| formula | space group | system | functional | remark | result | experimental value |
|---|---|---|---|---|---|---|
| HfVSi2O7 | C2 | - | AM05 | - | maximum atom-resolved spin moment 2.627 μB | - |
| Pb2Fe2OS2F2 | I4/mmm | at 2 GPa | HSE06 hybrid DFT | - | maximum atom-resolved spin moment 3.475 μB | - |
| BaSr2NiO4 | C2/c | at 7.5 GPa | PBEsol+SOC | - | maximum atom-resolved spin moment 1.237 μB; largest magnitude of the atomic orbital moment μL 0.096 μB | - |
| Na4IrO4 | C2/m | - | HSE06 hybrid DFT | - | maximum atom-resolved spin moment 1.437 μB | - |
| PdRuF6 | R-3 | - | DFT (PBEsol) | doubtful: a reported test of magnetic order or of stability may not show what is said of it | maximum atom-resolved spin moment 1.048 μB | - |
| WRu | Pm-3m | on the lattice of TiRu | PBEsol+SOC | doubtful | maximum atom-resolved spin moment 0.357 μB | - |
| AuCrO2 | R-3m | - | PBEsol+SOC | not the ground state | maximum atom-resolved spin moment 2.821 μB; largest magnitude of the atomic orbital moment μL 0.025 μB | - |
| Na3CrH6 | R-3 | - | HSE06 hybrid DFT | - | maximum atom-resolved spin moment 2.360 μB | - |
| ScMnNiPt | F-43m | - | DFT (PBEsol) | - | maximum atom-resolved spin moment 3.818 μB | - |
| MnC2N2SeS | Cm | - | rVV10 | not the ground state | maximum atom-resolved spin moment 4.003 μB | - |
| NbNi3 | Pm-3m | - | WC | doubtful: the smearing may have much effect on the result | maximum atom-resolved spin moment 0.000 μB | - |
| MnGa2Se4 | I-4 | - | PBEsol+SOC | - | maximum atom-resolved spin moment 4.156 μB; largest magnitude of the atomic orbital moment μL 0.016 μB | ordered moment = 4.8 μB (for Mn, neutron powder diffraction at 4.2 and 3 K) |